AlN (F-43m), +2% biaxial strain in the (111) plane, other dimensions held by GW (G0W0 from PBE) => calculated band gap 4.53 eV; vs lab value: unstrained AlN (zincblende, F-43m): band gap 5.34 eV
Cd1 Mg1 S5 Zn3 (R3m, #160) by DFT-PBEsol => calculated band gap 1.45 eV
Fe1 H2 Mn1 O4 (Pmc2_1, #26), at a pressure of 2 GPa by DFT-PBEsol => calculated band gap 0.00 eV
Ag1 Pt1 Ru2 (P3m1, #156) by MS2 => calculated band gap 0.00 eV
potassium bismuthide (Fm-3m, #225), at a pressure of 2 GPa by GW (G0W0 from PBE) => calculated band gap 1.38 eV
W2MoS9 (Cmmm) by DFT-HSE06 => calculated band gap 0.00 eV
MnS2 (Pnnm), +0.75% uniaxial strain along [100] by DFT-PBE => calculated band gap 0.00 eV; vs lab value: unstrained MnS2 (Pa-3): band gap 2.0 eV (approximate value quoted from Zhou et al.)
MgSiN2 (P3m1) by GW (G0W0 from PBE) => calculated band gap 3.28 eV; vs lab value: MgSiN2 (Pna21): band gap 5.6 eV (X-ray emission and absorption)
Cd1 Lu2 S4 (Fd-3m, #227), +0.8% (001) biaxial strain by HSE06@PBE => calculated band gap 2.15 eV; vs lab value: unstrained Cd1 Lu2 S4 (Fd-3m): band gap 2.5 eV (powder, 300 K, optical)
Be1 Ga2 O4 (P2_1/m, #11), +3.6% (001) biaxial strain by HSE06@PBE => calculated band gap 4.07 eV
S1 Se3 Zr2 (P3m1, #156), with the lattice vectors of Mo2SSe3 by DFT-r2SCAN => calculated band gap 0.00 eV
silicon (C2/m, #12) by DFT-PBE => calculated band gap 0.28 eV; vs lab value: Si (crystalline, Fd-3m): band gap 1.1 eV
Pt1 S4 Sn1, 2D sheet, +1% in-plane biaxial strain by HSE06@PBE => calculated band gap 2.13 eV
Co1 Ge1 Ni1 Si1 (Pm, #6), -1.6% axial strain in the [100] direction by RPBE => calculated band gap 0.00 eV
O6 Pb1 Sn1 Ti2 (P4mm, #99), -0.75% (110) biaxial strain by HSEsol => calculated band gap 1.89 eV
Ta5P6 (P63/mcm), +2.25% biaxial strain in the (10-10) plane, other dimensions held by DFT-PBEsol => calculated band gap 0.00 eV